Computed values

lambda-manganese dioxide by DFT (r2SCAN) → maximum local moment m_max 2.50 Bohr magnetons, J_s 0.00 T, E(lowest non-FM order) − E(FM) -7.7 meV per magnetic atom [lab value: MnO2 (P42/mnm): ordered moment 2.34 μB (for Mn)]
MoFeSi (Pnma) by DFT (r2SCAN) → ρ_calc 7.63 g/cm^3, formation energy with respect to competing phases 32 meV per atom, cohesive energy 5.29 eV per atom, DOS at the Fermi level 0.52 per eV per atom